DFT results

raspite (PbWO4) [P21/c]
functional: r2SCAN meta-GGA
cell volume per atom: 15 Å^3/atom
experiment: volume 14.89 Å³/atom (diffraction)